Q: What does DFT-r2SCAN give for Pd₂ZrGa [No. 194]?
A: The volume per atom is 17.1 Å3/atom.

Task: estimate the DFT-r2SCAN result for potassium perbromate (KBrO₄) [No. 62].
Answer: volume per atom 16.4 Å3/atom
Measurements on it find a volume of 16.50 Å³/atom (diffraction).

Q: What does DFT-r2SCAN give for MnRu₄Al₅ [No. 123]?
A: The volume per atom is 13.5 Å3/atom.

Task: estimate the DFT-r2SCAN result for Ta₅Mo₄Mn [No. 123].
Answer: volume per atom 16.2 Å3/atom

Task: estimate the r2SCAN+U result for MgUF₆ [No. 225].
Answer: volume per atom 18.1 Å3/atom

Q: What does r2SCAN+U give for Rb₂NaPuO₄ [No. 10]?
A: The volume per atom is 17.1 Å3/atom.

Q: What does DFT-r2SCAN give for Ba₂Cu₂Cm₂Ti₂O₁₁ [No. 123]?
A: The volume per atom is 12.7 Å3/atom.

Q: What does r2SCAN+U give for Ba4Y2Cu5FeO14 [Cmmm]?
A: The volume per atom is 13.4 Å3/atom.